PW91 predicts that hafnium indium carbide (P6₃/mmc) (on the lattice of Nb2InC) has an electronic density of states near the Fermi level (within about 0.2 eV) of 0.259 states/eV per atom.

DFT (r2SCAN) gives VWNbO₆ (Cm) an electronic density of states near the Fermi level (within about 0.2 eV) of 0.371 states/eV per atom, a spin polarisation near the Fermi level of 41.14 % and a largest local magnetic moment (spin contribution) of 1.814 μB.

DFT (PBEsol) predicts that Sc₃B₂N₅ (I4/mmm) has an electronic density of states near the Fermi level (within about 0.2 eV) of 0.206 states/eV per atom.

DFT (PBEsol) predicts that Ta2CSi (R-3m) has an electronic density of states near the Fermi level (within about 0.2 eV) of 0.641 states/eV per atom and a mean Fermi velocity ⟨vF⟩ of 5.194 10⁵ m/s.

DFT (r2SCAN) gives Ti (Im-3m) an electronic density of states near the Fermi level (within about 0.2 eV) of 2.210 states/eV per atom and a mean Fermi velocity ⟨vF⟩ of 2.961 10⁵ m/s.

DFT (PBEsol) gives TiNi₂Zn (Fm3̄m) an electronic density of states near the Fermi level (within about 0.2 eV) of 0.757 states/eV per atom and a mean Fermi velocity ⟨vF⟩ of 3.532 10⁵ m/s.

optB88-vdW gives Sr₂TiNbO₆ (P4/mmm) (+1.6% uniaxial strain along [110]) an electronic density of states near the Fermi level (within about 0.2 eV) of 0.199 states/eV per atom.

DFT (r2SCAN) gives NdMn₂Si₂ (I4/mmm) (+1% uniaxial strain along [001]) an electronic density of states near the Fermi level (within about 0.2 eV) of 0.617 states/eV per atom, a spin polarisation near the Fermi level of -29.26 % and a largest local magnetic moment (spin contribution) of 2.670 μB. As measured, unstrained NdMn2Si2 (I4/mmm) has an ordered moment of 2.83 μB (for Nd, 1.6 K, neutron diffraction).

revPBE predicts that CeFeCoGe₂ (I4̄m2) (remark: doubtful) has an electronic density of states near the Fermi level (within about 0.2 eV) of 1.069 states/eV per atom.

DFT (r2SCAN) predicts that K3Sr (Pm-3m) has an electronic density of states near the Fermi level (within about 0.2 eV) of 1.004 states/eV per atom and a mean Fermi velocity ⟨vF⟩ of 5.753 10⁵ m/s.

DFT (PBE) gives Zr₂Nb₃CN₄ (Immm) (remark: doubtful: the k-mesh, or the interpolation on it, may be too coarse) an electronic density of states near the Fermi level (within about 0.2 eV) of 0.421 states/eV per atom.

GFN1-xTB (tight binding) gives silicon carbide (P6̄m2) an electronic density of states near the Fermi level (within about 0.2 eV) of 0.404 states/eV per atom, a mean Fermi velocity ⟨vF⟩ of 5.701 10⁵ m/s and a ΔE relative to the ZB phase of 1372 meV atom⁻¹.

DFT (LDA) gives IrCo (R3̄m) (+1.6% uniaxial strain along [11-20]) (remark: not the ground state) an electronic density of states near the Fermi level (within about 0.2 eV) of 1.496 states/eV per atom, a mean Fermi velocity ⟨vF⟩ of 3.776 10⁵ m/s, a spin polarisation near the Fermi level of -5.81 %, a largest local magnetic moment (spin contribution) of 1.301 μB, a total energy per atom referenced to zero strain of 4.721 meV atom⁻¹ and a σ (uniaxial, tension positive) of 7.709 GPa.

DFT (PBEsol) gives Nb₂CN (P3m1) an electronic density of states near the Fermi level (within about 0.2 eV) of 0.686 states/eV per atom.

DFT (PBEsol) gives a 2D slab of nickel(II) oxide (-1.5% biaxial strain in its plane) an electronic density of states near the Fermi level (within about 0.2 eV) of 0.730 states/eV per atom, a spin polarisation near the Fermi level of -30.49 %, a largest local magnetic moment (spin contribution) of 0.799 μB and an average in-plane stress (tensile positive) of -3.727 N/m.

DFT (PBEsol) predicts that chromium nitride (P6₃/mmc) has an electronic density of states near the Fermi level (within about 0.2 eV) of 0.715 states/eV per atom.

DFT (PBE) predicts that Mn₂FeCo (Pmmm) (+0.5% biaxial strain in the (001) plane) has an electronic density of states near the Fermi level (within about 0.2 eV) of 1.244 states/eV per atom, a mean Fermi velocity ⟨vF⟩ of 2.249 10⁵ m/s, a spin polarisation near the Fermi level of 45.66 % and a largest local magnetic moment (spin contribution) of 2.263 μB.

DFT (PBEsol) predicts that TaNbS₅ (I4mm) (at 2 GPa) has an electronic density of states near the Fermi level (within about 0.2 eV) of 0.416 states/eV per atom.

DFT (PBE) predicts that Sr₂TiBiO₆ (P4/mmm) (on the lattice of Sr2TiNbO6) has an electronic density of states near the Fermi level (within about 0.2 eV) of 0.081 states/eV per atom.

DFT (r2SCAN) gives Au₃Pd (Pmmn) an electronic density of states near the Fermi level (within about 0.2 eV) of 0.271 states/eV per atom.

SCAN predicts that Co₂AgAl₃ (Cm) (at 3 GPa) has an electronic density of states near the Fermi level (within about 0.2 eV) of 0.456 states/eV per atom.

DFT (LDA) gives ScB₃N₄ (Pmm2) an electronic density of states near the Fermi level (within about 0.2 eV) of 0.108 states/eV per atom.

DFT (PBE) predicts that SrCdSi₃ (I4mm) has an electronic density of states near the Fermi level (within about 0.2 eV) of 0.318 states/eV per atom.

DFT (LDA) gives ZrGeS₃Se (P3m1) an electronic density of states near the Fermi level (within about 0.2 eV) of 0.121 states/eV per atom.